Simulation summary

Compound, Symmetry, observed, Method, E_form [eV per atom]
RbTi2(PO4)3, R-3c, -, MS2, -2.66
ThSi2-type BaGe2, I41/amd, -, r2SCAN0, -0.55
B2 ScPt, -, "formation enthalpy -209.6 kJ/mol, or -1.086 eV/atom", "r2SCAN+rVV10, corrected for spin-orbit coupling", -1.26
neodymium hexaboride (NdB6), #221, formation enthalpy -327 kJ/mol (at 298 K), BEEF-vdW, -0.47